Calculated properties

Formula & Space group & experiment & Functional & Remark & Calculated band gap [eV] \\
\hline
NdRhIn$_2$ & #63 & - & GGA-PBEsol & 4f levels left out & 0.00 \\
nickel hydrazinium sulfate (Ni(N$_2$H$_5$)$_2$(SO$_4$)$_2$) & P$\bar{1}$, No. 2 & - & HSE06 hybrid DFT & - & 5.53 \\
Pb3GeO5 & P21 & - & r2SCANh & - & 3.38 \\
CaIrO3-type alumina & - & Al2O3 (phase not stated): band gap 8.8 eV & HSE06 hybrid DFT & - & 6.49 \\
ZrP2O7 & Pnnm & - & HSE06 hybrid DFT & - & 6.11 \\
potassium hexafluorophosphate (KPF$_6$) & R$\bar{3}$, No. 148 & - & DD-r2SCANH & - & 14.74 \\
D019 Ir$_3$W & P6$_3$/mmc, No. 194 & - & r2SCAN+rVV10 & - & 0.00 \\
CdCu$_2$SiTe$_2$Se$_2$ & C2, No. 5 & - & HSE06 hybrid DFT & - & 1.32 \\
ZrCa$_2$F$_8$ & I$\bar{4}$2m, No. 121 & - & HSE06 hybrid DFT & - & 8.90 \\
Mn$_5$MgO$_8$ & I$\bar{4}$m2, No. 119 & - & r2SCAN+U & - & 1.43 \\
WMg$_3$N$_4$ & Pmn2$_1$, No. 31 & - & HSE06 hybrid DFT & - & 4.83 \\
SnMnSr$_2$O$_6$ & Fm$\bar{3}$m, No. 225 & - & r2SCANh & - & 2.03 \\
Zn$_2$OS & I$\bar{4}$2d, No. 122 & ZnO0.5S0.5 (alloy): band gap 2.6 eV (films by pulsed laser deposition and ALD) & HSE06 hybrid DFT & - & 2.56 \\
Ba$_3$Nb$_2$O$_{18}$P$_4$ & P$\bar{1}$, No. 2 & - & HSE06 hybrid DFT & - & 4.99 \\
iron monoboride (FeB) & Cmcm, No. 63 & FeB (Pnma): band gap 0 eV (a metal, no gap) & r2SCAN meta-GGA & - & 0.00 \\
Sm2Zr2O7 & Fd-3m & - & GW (G0W0@r2SCAN) & 4f levels left out & 5.43 \\
InPd$_2$Ba & Pmmn, No. 59 & - & r2SCAN meta-GGA & - & 0.00 \\
BiRbO$_2$ & C2/c, No. 15 & - & HSE06 hybrid DFT & - & 3.05 \\
CaY2O4 & Pnma & - & HSE06 with spin-orbit coupling & - & 5.31 \\
PuGa5 & Immm & - & r2SCAN meta-GGA & - & 0.00 \\
indium sulfide (In$_2$S$_3$) & Imm2, No. 44 & In2S3 (I41/amd): band gap 2.12 eV (powder, optical characterisation) & HSE06 hybrid DFT & - & 1.83 \\
AlInLi$_2$Se$_4$ & I$\bar{4}$, No. 82 & - & HSE06 hybrid DFT & - & 3.19 \\
TiCd$_2$O$_4$ & P4$_3$22, No. 95 & - & HSE06 hybrid DFT & - & 3.40 \\
Ga$_2$Se$_5$ & C2, No. 5 & - & r2SCAN meta-GGA & - & 1.62 \\
BaSr3SbAsO & I4mm & - & HSE06 hybrid DFT & - & 1.40 \\
6H-Ru$_2$GdBa$_3$O$_9$ & - & - & HSE06 hybrid DFT & - & 1.42 \\
CuHgTe2 & I-42d & - & HSE06 hybrid DFT & - & 0.00 \\
elpasolite AlLiK$_2$F$_6$ & - & - & HSE06 hybrid DFT & - & 10.22 \\
zinc telluride (ZnTe) & - & band gap 2.26 eV (cubic, 300 K) & r2SCANh & - & 2.34 \\
lithium scandate (LiScO$_2$) & I4$_1$/amd, No. 141 & - & GW (G0W0@r2SCAN) & - & 6.78 \\
GaZn$_2$CuTe$_4$ & I$\bar{4}$2m, No. 121 & - & HSE06+D3 & - & 1.87 \\
LiZnP & F-43m & band gap 2.04 eV (half-Heusler) & HSE06 hybrid DFT & - & 2.07 \\